{"formula": "CoNiGe2Si2", "sg": "R-3m", "xc": "r2SCAN", "calculated bandgap [eV]": 0.00}
{"formula": "ScInGa2O6", "sg": "R3, #146", "case": "under biaxial strain of +0.75% in the (0001) plane", "xc": "r2SCAN", "cell parameter a [Å]": 5.265, "c-axis length [Å]": 13.71, "D_calc [g/cc]": 5.980, "mean NN distance [Å]": 1.980, "d_min(In–first shell) [Å]": 2.122, "maximum first-shell In–neighbour separation r_max [Å]": 2.257}
{"formula": "NbNiSi", "sg": "P4222, #93", "xc": "SevenNet-0 (machine-learned potential)", "ΔEf [eV/atom]": -0.20}
{"formula": "Ba2Fe2OS2F2", "sg": "I4/mmm, #139", "case": "uniaxially strained by -1.2% along [001]", "xc": "PBEsol", "atomic volume [Å³ per atom]": 17.2, "experiment": "unstrained Ba2Fe2OS2F2 (I4/mmm): volume = 18.03 Å³/atom (diffraction)"}
{"formula": "CaPb2", "sg": "P63/mmc, #194", "xc": "SevenNet-l3i5 (machine-learned potential)", "remark": "doubtful: it relaxed to a cell whose proportions differ from the given one's by over 8%", "elastic stiffness coefficient c11 [GPa]": 44.90, "elastic stiffness coefficient c12 [GPa]": 44.54, "elastic stiffness coefficient c13 [GPa]": 30.31, "elastic stiffness coefficient c33 [GPa]": 31.12, "elastic stiffness coefficient c44 [GPa]": 6.69, "maximum phonon frequency at Γ (simulation cell) [cm⁻¹]": 107.7}
{"formula": "A15 niobium-germanium", "xc": "PBE", "density of electronic states g(E) within roughly 0.2 eV on either side of the Fermi level [states/eV per atom]": 1.374}
{"formula": "LiCuO2", "sg": "R-3m, #166", "xc": "SCAN", "remark": "not the ground state", "magnetic moment [μ_B/atom]": 0.50}
{"formula": "bcc tantalum", "case": "external pressure of 20 GPa", "xc": "r2SCAN+rVV10", "density of electronic states g(E) within roughly 0.2 eV on either side of the Fermi level [states/eV per atom]": 1.142, "average Fermi velocity [10⁵ m/s]": 6.898, "directionally averaged bare plasma frequency [eV]": 9.809, "directionally averaged resistivity–mean free path product [10⁻¹⁶ Ω m²]": 3.944, "experiment": "Ta (Im-3m) at ambient pressure: plasma energy = 7.2 eV (295 K, Drude fit)"}